rev-vdW-DF2 gives GaIn₂BN₄ (Pmm2, no. 25) an average volume per atom of 15.2 Å^3/atom.
DFT-PBEsol predicts that YGaO3 (R32) (R32 order with 57% unlike pairs) has an average volume per atom of 12.0 Å^3/atom.
DFT-PBEsol gives NiCoO₂ (R3̄m, no. 166) an average volume per atom of 9.3 Å^3/atom.
GFN1-xTB (tight binding) predicts that W₂S₃Se (Cm, no. 8) (at 4 GPa) has an average volume per atom of 16.4 Å^3/atom.
When Mn3O4 (I41/amd) is measured, the volume is 11.16 Å³/atom (diffraction). PET-OMat-S (machine-learned potential) gives cubic spinel Mn3O4 (Fd-3m) an average volume per atom of 11.8 Å^3/atom.
DFT-PBEsol predicts that CoNi3Ge4 (Pm) (-2% uniaxial strain along [001]) has an average volume per atom of 12.9 Å^3/atom.
CHGNet 0.3.0 (machine-learned potential) predicts that Al₈AsP₃Sb₄ (R3m, no. 160) (at 3 GPa) has an average volume per atom of 23.7 Å^3/atom.
DFT-r2SCAN gives BaTiO₂S (P4/mmm, no. 123) an average volume per atom of 16.2 Å^3/atom.
DFT-r2SCAN gives In4BP5 (Cm) (+1% biaxial strain in the (001) plane) an average volume per atom of 22.7 Å^3/atom.
rigid-ion Morse (force field) gives Sn2GeSiO8 (P2/m) an average volume per atom of 10.4 Å^3/atom.
SevenNet-0 (machine-learned potential) gives NiAuCo₂In₂ (P3m1, no. 156) an average volume per atom of 15.2 Å^3/atom.
PBE+U predicts that CaSrTi₂O₆ (Pmm2, no. 25) has an average volume per atom of 12.2 Å^3/atom.